According to r²SCAN, a Mg substitutional on Na (Mg$_\text{Na}$) in rhombohedral NaAgF$_{2}$ in R-3m, rhombohedral (1 in 7) has a length of lattice vector a of 3.205 Å, a lattice parameter c of 19.83 Å, an average nearest-neighbor distance at the 6-coordinate dopant site of 1.985 Å and a lattice volume change on a per-atom basis of -1.686 %.
According to r²SCAN, a Ge substitutional on Ga (Ge$_\text{Ga}$) in cubic Co$_{3}$GaC in Pm-3m, cubic (1 in 7) has a length of lattice vector a of 3.698 Å, an average nearest-neighbor distance at the 12-coordinate dopant site of 2.592 Å and a lattice volume change on a per-atom basis of 0.236 %.
At the r²SCAN level, a Zn substitutional on Ga (Zn$_\text{Ga}$) (site 1 of 2) in tetragonal ScGa$_{3}$Al$_{2}$N$_{6}$ in P-4m2, tetragonal (1 in 12) shows a length of lattice vector a of 3.191 Å, a lattice parameter c of 13.61 Å, an average nearest-neighbor distance at the 4-coordinate dopant site of 2.024 Å and a lattice volume change on a per-atom basis of 0.214 %.
According to r²SCAN, tetragonal Pt$_{2}$Ni$_{3}$ in I4/mmm, tetragonal has a length of lattice vector a of 2.689 Å, a lattice parameter c of 17.44 Å, a mass density of 14.91 g/cm^3, a mean NN distance of 2.507 Å and a shortest interatomic contact of 2.448 Å.
At the r²SCAN level, hexagonal Rh$_{6}$BSn$_{4}$ in P6$_{3}$/mmc, hexagonal shows a length of lattice vector a of 5.614 Å and a lattice parameter c of 13.75 Å. Experimentally, it has a = 5.6, c = 13.675 Å (diffraction).
According to r²SCAN, an Ag substitutional on Ru (Ag$_\text{Ru}$) (site 2 of 3) in tetragonal Y$_{4}$Ru$_{3}$Rh in P4/mmm, tetragonal (1 in 12) has a length of lattice vector a of 4.826 Å, a lattice parameter c of 6.809 Å, an average nearest-neighbor distance at the 8-coordinate dopant site of 3.031 Å and a lattice volume change on a per-atom basis of 1.235 %.
At the r²SCAN level, hexagonal Si$_{3}$C in P-6m2, hexagonal shows a length of lattice vector a of 3.428 Å, a lattice parameter c of 11.96 Å, a mass density of 2.626 g/cm^3, a mean NN distance of 2.047 Å and a shortest interatomic contact of 1.661 Å.
According to r²SCAN+rVV10, a Co substitutional on Sn (Co$_\text{Sn}$) in CdI2-type SnSe$_{2}$ (1 in 9) has a length of lattice vector a of 3.816 Å, a lattice parameter c of 6.014 Å, an average nearest-neighbor distance at the 6-coordinate dopant site of 2.429 Å and a lattice volume change on a per-atom basis of -3.735 %.
At the r²SCAN level, monoclinic Li$_{2}$HgHF$_{6}$ in C2/m, monoclinic shows a length of lattice vector a of 5.583 Å, a lattice parameter b of 8.557 Å, a lattice parameter c of 4.503 Å, a mass density of 5.116 g/cm^3, a mean NN distance of 1.736 Å and a conventional-cell β of 96.10 deg.
At the r²SCAN level, a P substitutional on Se (P$_\text{Se}$) in orthorhombic Pb$_{4}$SSe$_{2}$Te in Cmmm, orthorhombic (1 in 8) shows a length of lattice vector a of 8.783 Å, a lattice parameter b of 12.39 Å, a lattice parameter c of 4.353 Å, an average nearest-neighbor distance at the 6-coordinate dopant site of 2.950 Å and a lattice volume change on a per-atom basis of -1.260 %.
At the PBEsol level, rhombohedral Mn$_{5}$Al$_{8}$ in R3m, rhombohedral shows a length of lattice vector a of 12.47 Å and a lattice parameter c of 7.608 Å. Measurements on it find a = 12.63, c = 7.933 Å (powder diffraction).
At the r²SCAN level, hexagonal Sr$_{4}$Pd$_{5}$Zn$_{3}$ in P-6m2, hexagonal shows a length of lattice vector a of 4.416 Å and a lattice parameter c of 16.90 Å.